DFT results

At the PBEsol level, tetragonal ordered Hg$_{0.25}$Cd$_{0.75}$Se in P-4m2, no. 115 shows a mean surface energy of the equilibrium shape of 0.257 J/m², a flatness of the equilibrium shape of 1.74, an elongation of the equilibrium shape of 1, a sphericity of the equilibrium shape of 0.85 and a formation energy of a 5 nm particle of -0.414 eV per atom.
At the a search for surface states (r2SCAN+rVV10) level, monoclinic GeSiTe$_3$ in P2$_1$/c, no. 14 (remark: may differ on a face or cut of like energy) shows a calculated part of the gap that surface states fill of 0.00 eV, a calculated reach of filled surface states into the gap of 0.00 eV and a calculated reach of empty surface states into the gap of 0.00 eV.
According to r2SCAN, the (101) surface of Hf2Al in I4/mcm has a surface energy of 1.97 J/m².
According to r2SCAN, tetragonal SrIr$_4$Ga$_2$Ge$_4$ in I-42m, no. 121 has a density of 10.70 g/cm³, an energy above competing phases of -10 meV/atom and a cohesive energy of 5.24 eV/atom.
According to r2SCAN, NASICON-type RbZr$_2$(AsO$_4$)$_3$ has a magnetic moment of 0.00 μB per atom.
According to r2SCAN, HfTaC2 in R-3m has a bulk modulus of 294 GPa.
According to r2SCAN, CaLa2Te4 in I-42d has a density of 6.02 g/cm³, an energy above competing phases of 29 meV/atom and a cohesive energy of 4.59 eV/atom.
At the r2SCAN+rVV10 level, chalcopyrite CuBS$_2$ shows a density of 4.13 g/cm³, an energy above competing phases of -23 meV/atom and a cohesive energy of 4.60 eV/atom.
According to r2SCAN, a (0001)-oriented surface of hexagonal pentacopper silicide (Cu$_5$Si) in P-62m, no. 189 has a surface energy of 1.41 J/m².
At the the study of a defect (r2SCAN, against HSE06's band edges) level, a substitutional Cu impurity at the Ge site ($\mathrm{Cu_{Ge}}$) in tetragonal BeZnGe$_2$As$_4$ in I-42m, no. 121 shows a defect's formation energy in mid-gap, under the growth that favours it of 1.74 eV.
According to r2SCAN, orthorhombic Ca$_3$Au$_3$In in Pnma, no. 62 has a bulk modulus of 57 GPa.
According to r2SCAN+U, monoclinic LaWO$_4$ in P2/c, no. 13 has a largest atomic moment of 0.37 μB, a magnetisation of 0.00 T and a lead of parallel spins over the best other order of -9 meV per magnetic atom.
According to optB86b-vdW, La4As2Br3 in P-3m1 has a calculated band gap of 0.00 eV.
According to r2SCAN, the orthorhombic TaPd$_2$(001) surface in Immm, no. 71 has a surface energy of 2.15 J/m².
At the r2SCAN level, the (101) surface of LaAc4Pt4 in C2/m shows a work function of 2.92 eV.
Experimentally, Lu (P63/mmc) has a work function of 3.3 eV (experimental value quoted from Michaelson's 1977 compilation). According to r2SCAN, a (11-20)-oriented surface of hexagonal lutecium (Lu) in P6$_3$/mmc, no. 194 has a work function of 3.16 eV.